Computed values

Formula & Symmetry & System & expt. & Functional & Remark & Result \\
\hline
Al6PAsSb4 & P1 & B_Al (site 6 of 6), 1 in 24 & - & DD-r2SCANH & - & theoretical width of the largest electronic gap close to EF 1.498 eV; theoretical energy gap between occupied and unoccupied states 1.498 eV \\
InAl4As3Sb2 & Cm & As_Al^{0} (next to 2 As and 2 Sb), 30-atom cell & - & sX-LDA & - & theoretical width of the largest electronic gap close to EF 0.656 eV; theoretical energy gap between occupied and unoccupied states 0.656 eV \\
W4MoS10 & R3m & - & - & rVV10 & - & theoretical width of the largest electronic gap close to EF 0.752 eV; theoretical energy gap between occupied and unoccupied states 0.752 eV \\
Be2CuGaSe4 & I-42m & Mg_Cu, 1 in 4 & - & DFT-LDA & - & theoretical width of the largest electronic gap close to EF 1.103 eV; theoretical energy gap between occupied and unoccupied states 0.000 eV \\
Mg8SiGe3 & Pm-3m & - & - & mBJ & - & theoretical width of the largest electronic gap close to EF 0.514 eV; theoretical energy gap between occupied and unoccupied states 0.514 eV \\
Sn2WMo2S10 & P1 & V_S^{0} (site 3 of 6), 30-atom cell & - & TPSSh & doubtful & theoretical width of the largest electronic gap close to EF 0.441 eV; theoretical energy gap between occupied and unoccupied states 0.441 eV \\
VSbO5 & C2/c & Bi substituting for Sb, 1 in 4 & - & B3PW91 & - & theoretical width of the largest electronic gap close to EF 3.109 eV; theoretical energy gap between occupied and unoccupied states 3.109 eV \\
Na2YBiTe4 & P2/m & Sn substituting for Bi, 1 in 4 & - & HSE06 hybrid DFT & - & theoretical width of the largest electronic gap close to EF 1.355 eV; theoretical energy gap between occupied and unoccupied states 0.000 eV \\
lithium cobalt(II) phosphate (LiCoPO4) & C2/c & P_Li^{0}, 42-atom cell & undoped LiCoPO4 (Pnma): optical gap 4.6 eV (powder, main absorption edge in diffuse reflectance) & r2SCAN50 & - & theoretical width of the largest electronic gap close to EF 5.677 eV; theoretical energy gap between occupied and unoccupied states 5.677 eV; total spin magnetic moment of the cell 18 Bohr magnetons; largest atomic spin magnetic moment 2.784 Bohr magnetons \\
alpha-uranyl oxide & P-3m1 & Cl_O (2-fold site), 1 in 27 & UO3 (P-3m1): band gap 2.26 eV (film, UV-vis spectroscopy) & revM11 & doubtful: the cells may differ in a second way, such as a distortion that only some of them made, so their differences needn't come from the stated change & theoretical width of the largest electronic gap close to EF 7.437 eV; theoretical energy gap between occupied and unoccupied states 7.437 eV \\
MgCdSSe & Pm & neutral Cd vacancy (next to 1 S and 3 Se), 32-atom cell & - & DD-r2SCANH & - & theoretical width of the largest electronic gap close to EF 2.853 eV; theoretical energy gap between occupied and unoccupied states 2.853 eV \\
calcium difluoride (CaF2) & P-62m & H_i^{0}, 27-atom cell & undoped CaF2 (Fm-3m): band gap 11.8 eV & SOGGA & doubtful & theoretical width of the largest electronic gap close to EF 2.660 eV \\
ZrS3 & P21/m & Pb substituting for Zr, 1 in 8 & undoped ZrS3 (monoclinic, P21/m): optical gap 2.17 eV (single crystal, optical transmission) & DD-r2SCANH & doubtful & theoretical width of the largest electronic gap close to EF 1.084 eV \\
lithium hexahydridoplatinate(IV) (Li2PtH6) & Fm-3m & Bi_Pt, 1 in 8 & - & HSE06 hybrid DFT & - & theoretical width of the largest electronic gap close to EF 1.580 eV; theoretical energy gap between occupied and unoccupied states 0.000 eV \\
dreyerite (bismuth orthovanadate) & - & Co_Bi, 1 in 8 & - & HSE06 hybrid DFT & - & theoretical width of the largest electronic gap close to EF 2.403 eV; theoretical energy gap between occupied and unoccupied states 2.403 eV; total spin magnetic moment of the cell 4 Bohr magnetons; largest atomic spin magnetic moment 3.143 Bohr magnetons \\
akimotoite (magnesium metasilicate) & - & - & MgSiO3 (enstatite, Pbca): band gap 8.8 eV (300 K, normal-incidence specular reflectance) & HSE06 hybrid DFT & - & theoretical width of the largest electronic gap close to EF 8.140 eV; theoretical energy gap between occupied and unoccupied states 8.140 eV \\